Computed values

[DFT-PBE] CsI (Fm-3m), -1.5% biaxial strain in the (001) plane: calculated min. direct gap = 3.901 eV; vs expt.: unstrained CsI (Pm-3m): band gap = 6.2 eV
[PET-MAD-S 1.6 (machine-learned potential)] TlGeN2 (#194), under 1.5 GPa: volume per atom = 15.9 Å³ per atom